First-principles data

- intermetallic BaSrZn$_{2}$Sn$_{2}$ [P$\bar{3}$m1]: DFT-PBEsol ΔE$_{f}$ -0.5 eV per atom
- Y$_{2}$Sc$_{2}$Se$_{3}$S [Pm], biaxially strained by -3% in the (001) plane: DFT-PBEsol cell volume per atom 20 Å³/atom
- Sr$_{2}$AlO$_{3}$H [I4mm], at 6 GPa: DFT (r2SCAN) (remark: without LO-TO splitting) highest optical phonon frequency at Γ 1021 cm^-1
- scandium aluminum nitride Sc$_{2}$AlN$_{3}$ [P$\bar{3}$m1], biaxially strained by -1.5% in the (0001) plane: MACE-MPA-0 (machine-learned potential) strain energy 7.934 meV atom⁻¹, average in-plane stress (σ$_{xx}$ + σ$_{yy}$)/2 (tensile > 0) -8.265 GPa
- TaB2 [Pmmn]: DFT-PBEsol density of electronic states g(E) within roughly 0.2 eV on either side of the Fermi level 0.493 states/eV per atom, VRH shear modulus G 156.6 GPa, Young's modulus (Voigt–Reuss–Hill average) 391.5 GPa, polycrystalline Poisson's ratio ν (Hill average) 0.250, longitudinal acoustic velocity (polycrystalline average) 6.572 km/s, speed of sound (shear waves, polycrystal) 3.796 km/s; vs expt.: TaB2 (P6/mmm): shear modulus 228 GPa (powder), Young's modulus 551 GPa (powder)
- calcium gold phosphide CaAu$_{2}$P [Cm]: hybrid DFT (HSE06) cell volume per atom 22 Å³/atom
- In$_{2}$LuAlSe$_{2}$S$_{4}$ [P1]: DFT (r2SCAN) crystallographic density D$_{x}$ 5.314 g/cc, mean nearest-neighbour (NN) spacing 2.502 angstrom, unit-cell edge length a 6.543 angstrom, b lattice parameter 6.607 angstrom, cell parameter along the c axis 6.934 angstrom, mean nearest-neighbour (NN) distance of sulfur for a coordination number of 4 2.626 angstrom
- NiB [Cmcm], +6.75% shear strain between [100] and [010]: AM05 density of electronic states g(E) within roughly 0.2 eV on either side of the Fermi level 0.297 states/eV per atom, mean Fermi velocity ⟨v$_{F}$⟩ 4.469 10⁵ m/s
- ordered Mg$_{0.8}$Cd$_{0.2}$S [R3m], same cell size and shape as Mg$_{4}$CdSe$_{5}$: hybrid DFT (HSE06) theoretical minimum vertical band gap 2.896 eV
- BaCaPH [P6$_{3}$mc]: DFT-PBEsol bulk modulus K 36 GPa
- Zn2Ga2O5 [R3m], +1.5% biaxial strain in the (10-10) plane: DD-r2SCANH+SOC theoretical band-gap energy 3.9 eV
- tantalum ruthenium arsenide TaRuAs [F$\bar{4}$3m], biaxially strained by -1.5% in the (111) plane: evGW0@r2SCAN theoretical band-gap energy 0.8 eV
- silver mercury gallium telluride AgHg$_{2}$GaTe$_{4}$ [I$\bar{4}$2m]: DFT (LDA) cell volume per atom 32 Å³/atom
- intermetallic WAl$_{5}$ [R32], uniaxially strained by +2.4% along [1$\bar{1}$00]: DFT-PBEsol density of electronic states g(E) within roughly 0.2 eV on either side of the Fermi level 0.257 states/eV per atom, strain energy 4.805 meV atom⁻¹, stress along the uniaxial loading direction (positive for tension) 4.092 GPa
- Heusler ScNi$_{2}$Sn [Fm$\bar{3}$m]: DFT (LDA) density of electronic states g(E) within roughly 0.2 eV on either side of the Fermi level 0.649 states/eV per atom, mean Fermi velocity ⟨v$_{F}$⟩ 3.764 10⁵ m/s
- In$_{2}$Al$_{2}$PSb$_{3}$ [P$\bar{4}$m2]: DFT-PBEsol ΔE$_{f}$ -0.1 eV per atom
- indium aluminum phosphide InAl$_{2}$P$_{3}$ [I$\bar{4}$m2]: DFT (r2SCAN) theoretical band-gap energy 1.9 eV
- intermetallic SrAgNiZn [R3m]: MACE-MPA-0 (machine-learned potential) cell volume per atom 23 Å³/atom
- intermetallic Nb$_{3}$W [Pm$\bar{3}$n]: HISS theoretical band-gap energy 0.0 eV
- La2Cr2O3S2 [I4/mmm]: DFT-PBEsol (remark: not the ground state) cell volume per atom 15 Å³/atom
- AgZn4Al2 [C2/m]: DFT-PBEsol (remark: without LO-TO splitting) highest optical phonon frequency at Γ 484 cm^-1
- intermetallic Ta$_{9}$Sn$_{2}$Pb [C2/m], biaxially strained by -1.2% in the (100) plane: DFT (r2SCAN) (remark: without LO-TO splitting) highest optical phonon frequency at Γ 213 cm^-1
- RbAlPH [P6$_{3}$mc]: DFT-PBEsol static dielectric constant κ 9
- Na$_{2}$NbO$_{3}$F [I4mm]: SevenNet-0 (machine-learned potential) lowest optical-branch frequency at the BZ center (negative for an imaginary mode) -54.04 cm^-1
- thallium copper silver sulfide Tl$_{4}$Cu$_{3}$AgS$_{4}$ [I$\bar{4}$2m]: rVV10 (remark: doubtful: the cell and its end members may not have kept one structure) mixing energy relative to TlCuS and TlAgS in the P4/nmm structure 17.20 meV atom⁻¹
- brookite titanium(IV) oxide, uniaxially strained by +0.8% along [001]: GFN1-xTB (tight binding) theoretical minimum vertical band gap 2.127 eV; vs expt.: unstrained TiO2 (brookite, Pbca): band gap 3.2 eV
- intermetallic V$_{2}$Co [I4/mcm]: LAK density of electronic states g(E) within roughly 0.2 eV on either side of the Fermi level 1.137 states/eV per atom
- intermetallic ZrIr$_{2}$Ga [P4/mmm]: hybrid DFT (HSE06) lowest optical-branch frequency at the BZ center (negative for an imaginary mode) 109.2 cm^-1
- intermetallic Hf$_{4}$NiZn [Cmmm], same cell size and shape as Hf$_{4}$PdZn: DFT-PBEsol density of electronic states g(E) within roughly 0.2 eV on either side of the Fermi level 0.564 states/eV per atom
- CdI2-type platinic oxide: DFT (LDA) ΔE$_{f}$ -0.8 eV per atom; vs expt.: PtO2 (phase not stated): formation enthalpy -134 kJ/mol, or -0.464 eV/atom (298 K)
- 1T-tantalum(IV) telluride [P$\bar{3}$m1]: DFT (LDA) (remark: without LO-TO splitting) highest optical phonon frequency at Γ 218 cm^-1
- intermetallic Ag$_{3}$TiAl$_{4}$ [P4/mmm]: hybrid DFT (HSE06) (remark: without LO-TO splitting) highest optical phonon frequency at Γ 300 cm^-1